DFT results

r2SCAN run on Al₂Be₃Cu₁₆ in Fm3̄m, #225, along: 1 0 0 finished: ideal tensile strength along ⟨100⟩ = 22.6 GPa, ε at σ_max in tension = 25 %
HSE06 run on LAMOX in P1, #1 finished: theoretical E_gap = 4.2 eV
r2SCAN+U run on Fe₃In₃MnO₁₂Rh in P6₃/mmc, #194 (remark: the magnetic order is undecided) finished: net magnetization = 0.0 Bohr magnetons per atom
r2SCAN+U run on Na2CrF4 in P21/c finished: formation energy from the elements = -2.9 eV atom⁻¹
r2SCAN+rVV10 run on magnesium arsenide in P6₃/mmc, #194 finished: cell volume per atom = 24 Å³/atom; vs experiment: Mg3As2 (Pn-3m): volume 22.70 Å³/atom (diffraction)
r2SCAN run on N₂ThTi₆ in P2₁2₁2, #18 finished: energy above the convex hull of competing phases = 45 meV per atom, E_coh per atom = 5.77 eV atom⁻¹, Fermi-level density of states = 0.62 per eV per atom
r2SCAN run on Cu₃O₂ in Cmmm, #65 finished: cell volume per atom = 16 Å³/atom
r2SCAN run on F₃K₃O₄Tc₂ in I4/mmm, #139 finished: cell volume per atom = 14 Å³/atom
HSE06, with r2SCAN's spin-orbit correction run on Al₄As₁₁Ga₇ in R3m, #160 finished: theoretical cell absorber Eg = 1.50 eV
PET-OMat, harmonic, on a structure that the potential relaxed and DFT didn't run on HfSiY₂ in Pbcm, #57 finished: wavenumber of the lowest-lying q = 0 optical phonon computed with an ML potential (negative for an unstable mode) = 13 cm^-1, highest Γ-point phonon frequency without LO-TO splitting (machine-learning potential) = 268 cm^-1, minimum phonon frequency over cell-doubling q-points with a machine-learned interatomic potential (negative values denote imaginary frequencies) = 6 cm^-1, largest imaginary phonon frequency from a machine-learning potential (given as negative, 0 if none) = 0 cm^-1, MLIP maximum phonon frequency = 269 cm^-1, ⟨ωph⟩ (ML potential) = 142 cm^-1
r2SCAN run on RbFeSiO4 in P312 finished: cell volume per atom = 16 Å³/atom
r2SCAN+rVV10 run on AuF₆Y in P4/ncc, #130 finished: formation energy from the elements = -2.8 eV atom⁻¹
r2SCAN run on As₄Ba₃W in P4̄2₁c, #114 finished: theoretical E_gap = 0.6 eV
r2SCAN run on Cu₂IrMoRe₂S₈ in I4̄2m, #121 finished: cell volume per atom = 17 Å³/atom
r2SCAN run on H₄Mn₄SnTi₅ in Cmmm, #65 finished: cell volume per atom = 12 Å³/atom
r2SCAN run on Al₄Ir₃Mn₄ in P4/mmm, #123, (313) facet finished: γ_surf = 1.9 J m-2
r2SCAN run on Sr2HfO3 in Immm finished: formation energy from the elements = -2.9 eV atom⁻¹
spin-polarised G₀W₀@HSE06 run on Co₂MnO₃ in Imm2, #44, start: HSE06 finished: height of the lowest empty d state above the conduction band bottom from one-shot GW on top of HSE06 = 1.63 eV
r2SCAN run on BeMnS₂ in R3m, #160 finished: crystal density = 3.03 g/cm^3, energy above the convex hull of competing phases = 84 meV per atom, E_coh per atom = 4.32 eV atom⁻¹
r2SCAN+DMFT at 600 K with a fixed double counting, paramagnetic run on MoN₂Ni in Amm2, #38 finished: gap in the paramagnetic DMFT spectral function = 0.0 eV, DMFT mass enhancement = 1.50, Sommerfeld coefficient γ per formula unit from DMFT = 5.0 mJ/(mol K²), maximum instantaneous local moment along a single axis (DMFT) = 1.66 μB, DMFT long-time local moment along one axis in the paramagnetic state, maximum over sites = 0.23 μB
r2SCAN run on MnCoAl2 in Cmcm finished: K0 = 118 GPa
r2SCAN+U+rVV10 run on CoO₄Sn in Pnma, #62 finished: crystal density = 6.29 g/cm^3, energy above the convex hull of competing phases = 126 meV per atom
r2SCAN+rVV10 run on FeLa₂Te₄ in Fd3̄m, #227 finished: cell volume per atom = 37 Å³/atom
HSE06 run on wurtzite magnesium telluride in P6₃mc, #186 finished: theoretical Eg^dir = 3.38 eV; vs experiment: band gap 3.49 eV (β, wurtzite, direct)